With revPBE+D3(BJ), we obtain for hexagonal ZnS ((0001)-plane biaxial strain: +2%) a hole effective mass mh* harmonically averaged over directions of 0.405 mₑ, a strain-induced change in total energy of 6.913 meV atom⁻¹ and a ⟨σ∥⟩ (tension positive) of 2.615 GPa. Measurements on unstrained ZnS (P63mc) find a hole mass of 0.49 m_e (in the basal plane, top). With GGA-PBE, we obtain for rock-salt LiCl (at 4 GPa) a hole effective mass mh* harmonically averaged over directions of 1.249 mₑ. Calculations on the lithium zirconium nitride Li2ZrN2 [P-3m1] ((0001)-plane biaxial strain: +1.6%) with DFT-LDA yield a hole effective mass mh* harmonically averaged over directions of 0.488 mₑ, a strain-induced change in total energy of 5.913 meV atom⁻¹ and a ⟨σ∥⟩ (tension positive) of 6.388 GPa. With GGA-PBEsol, we obtain for Rb2O6IBr [R3m] a hole effective mass mh* harmonically averaged over directions of 1.348 mₑ, a polycrystalline shear modulus in the Voigt-Reuss-Hill approximation of 15.33 GPa, an isotropic Young's modulus in the Voigt–Reuss–Hill (VRH) scheme of 37.50 GPa, an elastic stiffness constant C11 of 48.36 GPa, an elastic stiffness constant C12 of 14.15 GPa and an elastic stiffness constant C13 of 12.78 GPa. With revPBE, we obtain for O3-NaRhO2 [R-3m] ((0001)-plane biaxial strain: -3%) a hole effective mass mh* harmonically averaged over directions of 3.437 mₑ, a strain-induced change in total energy of 18.62 meV atom⁻¹ and a ⟨σ∥⟩ (tension positive) of -8.627 GPa. With DFT-LDA, we obtain for the barium lead selenide Ba3PbSe4 [Pm-3m] (remark: doubtful) a hole effective mass mh* harmonically averaged over directions of 0.201 mₑ. With DFT-LDA, we obtain for rock-salt KBr a hole effective mass mh* harmonically averaged over directions of 1.182 mₑ. With GGA-PBE, we obtain for Al2AsSb [P-4m2] ((001)-plane biaxial strain: -0.75%) a hole effective mass mh* harmonically averaged over directions of 0.200 mₑ. Calculations on cristobalite-like BPO4 with r²SCAN (remark: doubtful) yield a hole effective mass mh* harmonically averaged over directions of 3.613 mₑ. With PBE+D3, we obtain for the lithium iodide LiI [Fm-3m] ((001)-plane biaxial strain: -1.5%) a hole effective mass mh* harmonically averaged over directions of 0.660 mₑ, a strain-induced change in total energy of 1.886 meV atom⁻¹ and a ⟨σ∥⟩ (tension positive) of -0.791 GPa. Calculations on cubic BAs [F-43m] (+1.6% biaxial strain in the (111) plane, other dimensions held) with optB88-vdW yield a hole effective mass mh* harmonically averaged over directions of 0.236 mₑ, a strain-induced change in total energy of 7.448 meV atom⁻¹ and a ⟨σ∥⟩ (tension positive) of 5.145 GPa. Calculations on CaMg2Bi2 intermetallic [P-3m1] (at 4 GPa) with GLLB-SC yield a hole effective mass mh* harmonically averaged over directions of 0.187 mₑ. Measurements on CaMg2Bi2 (P-3m1) at ambient pressure find a hole mass of 0.46 m_e (single crystal, density-of-states mass from room-temperature Seebeck and Hall data). Calculations on BN [F-43m] with BLYP yield a hole effective mass mh* harmonically averaged over directions of 0.541 mₑ. With optB88-vdW, we obtain for the lithium silver chloride Li3AgCl4 [Pm-3m] a hole effective mass mh* harmonically averaged over directions of 0.603 mₑ and a mixing energy relative to AgCl and LiCl in the Fm-3m structure of 42.64 meV atom⁻¹. With DFT-LDA, we obtain for 3C-SiC [F-43m] ((110)-plane biaxial strain: +3%) a hole effective mass mh* harmonically averaged over directions of 0.506 mₑ. As measured, unstrained SiC (3C, F-43m) has a hole mass of 0.45 m_e. Calculations on AlSb [F-43m] (+3.6% shear strain between [001] and [110]) with GGA-PBEsol yield a hole effective mass mh* harmonically averaged over directions of 0.178 mₑ, a polycrystalline shear modulus in the Voigt-Reuss-Hill approximation of 29.15 GPa, an isotropic Young's modulus in the Voigt–Reuss–Hill (VRH) scheme of 74.01 GPa, a strain-induced change in total energy of 4.396 meV atom⁻¹ and a tangential stress of 1.342 GPa. Experimentally, unstrained AlSb (F-43m) has a shear modulus of 33 GPa (polycrystal, 298 K). Experimentally, unstrained AlSb (zincblende, F-43m) has a hole mass of 0.4 m_e (300 K) and a Young's modulus of 79.4 GPa (isotropic polycrystal average). With GGA-PBE, we obtain for the scandium indium nitride ScInN2 [P-4m2] (+1% (001) biaxial strain, out-of-plane dimension fixed) a hole effective mass mh* harmonically averaged over directions of 1.201 mₑ, a strain-induced change in total energy of 2.481 meV atom⁻¹ and a ⟨σ∥⟩ (tension positive) of 2.735 GPa. Calculations on cubic K3Bi [Fm-3m] (at 0.5 GPa) with GGA-PBEsol (remark: doubtful) yield a hole effective mass mh* harmonically averaged over directions of 0.192 mₑ. Calculations on zinc-blende InP [F-43m] (+0.75% biaxial strain in the (001) plane) with GGA-PBEsol yield a hole effective mass mh* harmonically averaged over directions of 0.101 mₑ, a strain-induced change in total energy of 0.757 meV atom⁻¹ and a ⟨σ∥⟩ (tension positive) of 0.652 GPa. Measurements on unstrained InP (F-43m) find a hole mass of 0.56 m_e (300 K). With WC, we obtain for the zinc oxide ZnO (+3.6% (0001) biaxial strain, out-of-plane dimension fixed) a hole effective mass mh* harmonically averaged over directions of 0.356 mₑ, a strain-induced change in total energy of 29.76 meV atom⁻¹ and a ⟨σ∥⟩ (tension positive) of 10.21 GPa. Experimentally, unstrained ZnO (wurtzite, P63mc) has a hole mass of 0.59 m_e (single value). With GGA-PBEsol, we obtain for SrCP2 [R-3m] a hole effective mass mh* harmonically averaged over directions of 0.225 mₑ, an elastic stiffness constant C11 of 32.71 GPa, an elastic stiffness constant C12 of 26.39 GPa, an elastic stiffness constant C13 of 24.20 GPa and an elastic stiffness constant C33 of 47.21 GPa. Calculations on Si2N2O [Cmc21] (at 12 GPa) with PBE+D3(BJ) yield a hole effective mass mh* harmonically averaged over directions of 1.351 mₑ. Calculations on HfSiC2 [P3m1] with DFT-LDA yield a hole effective mass mh* harmonically averaged over directions of 0.786 mₑ, a polycrystalline shear modulus in the Voigt-Reuss-Hill approximation of 64.00 GPa, an isotropic Young's modulus in the Voigt–Reuss–Hill (VRH) scheme of 171.6 GPa, an elastic stiffness constant C11 of 298.9 GPa and an elastic stiffness constant C12 of 106.2 GPa. With r²SCAN, we obtain for the indium gallium phosphide InGa3P4 [I-42m] (cell parameters taken from InGa3As4) a hole effective mass mh* harmonically averaged over directions of 0.158 mₑ.